DFT results

DFT-PBE predicts that Pb3I5Br [P-1] has a formation energy of -0.70 eV/atom.
r²SCAN+U fit to orders, Monte Carlo gives LuMgV2O6 (lutetium magnesium vanadium oxide) [P21, No. 4] a Curie temperature T_C by total-energy mapping of 110 K.
r²SCAN+U gives Tl3FeCl5 (thallium iron chloride) [I4/mcm, No. 140] a magnetic moment per atom of 0.00 Bohr magnetons per atom.
hybrid DFT (HSE06) gives CsCd3ScTe5 [R3m] a calculated min. direct gap of 1.95 eV.
DFT (r2SCAN) predicts that LaFe2P2 (lanthanum iron phosphide) [I4/mmm, No. 139] has a magnetic moment per atom of 0.00 Bohr magnetons per atom.
DFT (r2SCAN) predicts that CuAl2Cl8 [P21/c] has a formation energy of -1.49 eV/atom.
DFT (r2SCAN) predicts that CsAuSc2S4 (cesium gold scandium sulfide) [P-3m1, No. 164] has a magnetic moment per atom of 0.00 Bohr magnetons per atom.
DFT (r2SCAN) gives ZnTiF6 (zinc titanium fluoride) [R-3, No. 148] (no spin) a crystallographic density D_x of 3.63 g/cm3 and a crystal binding energy relative to isolated atoms of 4.71 eV/atom.
r²SCAN+rVV10 predicts that CsMn2Cl6 (cesium manganese chloride) [P-1, No. 2] has a crystallographic density D_x of 3.18 g/cm3, an E_compound − E_competing phases of 37 meV/atom and a crystal binding energy relative to isolated atoms of 3.46 eV/atom.
r²SCAN+U gives Ba2CoNbO6 (barium cobalt niobium oxide) [I4/mmm, No. 139] a shear modulus μ of 87 GPa and a Young's modulus (Y) of 218 GPa.
DFT (r2SCAN) gives Mg4Mn5(AsO4)6 [P21/c] a magnetic moment per atom of 0.00 Bohr magnetons per atom.
hybrid DFT (HSE06) gives Na2BaS2 (sodium barium sulfide) [P-3m1, No. 164] a calculated min. direct gap of 4.00 eV.
DFT (r2SCAN) predicts that YNiZn [P63/mmc] has a formation energy of -0.39 eV/atom.
r²SCAN+U gives MoPO4 [P4122, No. 91] a formation energy of -2.26 eV/atom.
r²SCAN+rVV10 predicts that PbFe2Te4 (lead iron telluride) [C2/m, No. 12] has a crystallographic density D_x of 6.38 g/cm3 and a crystal binding energy relative to isolated atoms of 3.36 eV/atom.
Experiment gives LiCl (Fm-3m) a formation enthalpy of -97.7 kcal/mol (single crystal, 298 K). r²SCAN0 predicts that B3 LiCl has a formation energy of -2.11 eV/atom.
Experiment gives LuRhO3 (Pnma) a band gap of 2.2 eV (perovskite, approximate). hybrid DFT (HSE06) gives LuRhO3 perovskite a calculated min. direct gap of 2.83 eV.
In the lab, TiBr3 (R-3) shows a volume of 28.21 Å³/atom (diffraction). r²SCAN+rVV10 gives TiBr3 (titanium bromide) [R-3, No. 148] a volume per atom of 28.0 A^3/atom.
DFT (r2SCAN) predicts that CaMn2Bi2 intermetallic [P-3m1, No. 164] has a crystallographic density D_x of 6.69 g/cm3, an E_compound − E_competing phases of -12 meV/atom and a crystal binding energy relative to isolated atoms of 3.04 eV/atom.
DFT (r2SCAN) gives Sc2Ir5Pt intermetallic [P4/mmm, No. 123] a crystallographic density D_x of 17.08 g/cm3, an E_compound − E_competing phases of 8 meV/atom, a crystal binding energy relative to isolated atoms of 6.90 eV/atom and a DOS at the Fermi level of 0.99 per eV per atom.
DFT (r2SCAN) gives Na2Mo3O10 (sodium molybdenum oxide) [Fmm2, No. 42] a crystallographic density D_x of 4.44 g/cm3 and a crystal binding energy relative to isolated atoms of 5.25 eV/atom.
DFT (r2SCAN) gives Lu2AuO2Br3 [P-1, No. 2] a crystallographic density D_x of 6.84 g/cm3 and a crystal binding energy relative to isolated atoms of 5.08 eV/atom.
DFT (r2SCAN) predicts that ZrH3 [Pm-3n] has a volume per atom of 7.1 A^3/atom.
In the lab, CsSbF6 (R-3) shows a volume of 18.62 Å³/atom (diffraction). PBE0 predicts that CsSbF6 [R-3m] has a volume per atom of 20.9 A^3/atom.
DFT (r2SCAN) gives Li3MnFe4O8 (lithium manganese iron oxide) [P1, No. 1] a maximum on-site magnetic moment of 3.68 μB, a magnetisation μ_0M of 0.00 T and an energy of the lowest non-ferromagnetic order relative to the ferromagnetic state of -302 meV per magnetic atom.
DFT (r2SCAN) gives Co8FeS8 (cobalt iron sulfide) [Fm-3m, No. 225] a crystallographic density D_x of 5.72 g/cm3, an E_compound − E_competing phases of 76 meV/atom, a crystal binding energy relative to isolated atoms of 4.31 eV/atom and a DOS at the Fermi level of 0.34 per eV per atom.
DFT (r2SCAN) predicts that cubic perovskite CsMnF3 has a crystallographic density D_x of 5.03 g/cm3, an E_compound − E_competing phases of -19 meV/atom and a crystal binding energy relative to isolated atoms of 4.29 eV/atom.
Experiment gives YAlO3 (Pnma) a density of 5.35 g/cm³ (orthorhombic perovskite). DFT (r2SCAN) predicts that YAlO3 perovskite has a crystallographic density D_x of 5.35 g/cm3, an E_compound − E_competing phases of -2 meV/atom and a crystal binding energy relative to isolated atoms of 6.89 eV/atom.
r²SCAN+U+rVV10 predicts that Rb2NiMnBr6 (rubidium nickel manganese bromide) [P4/mbm, No. 127] has a maximum on-site magnetic moment of 4.50 μB, a magnetisation μ_0M of 0.00 T and an energy of the lowest non-ferromagnetic order relative to the ferromagnetic state of -95.1 meV per magnetic atom.
DFT (r2SCAN) predicts that LaScGe [I4/mmm] has a calculated band-gap energy of 0.00 eV.
DFT (r2SCAN) predicts that KNaCuAs (potassium sodium copper arsenide) [Amm2, No. 38] has a formation energy of -0.42 eV/atom.
DFT (r2SCAN) gives BaGdMnAsTe2 [Cmcm] a magnetic moment per atom of 0.00 Bohr magnetons per atom.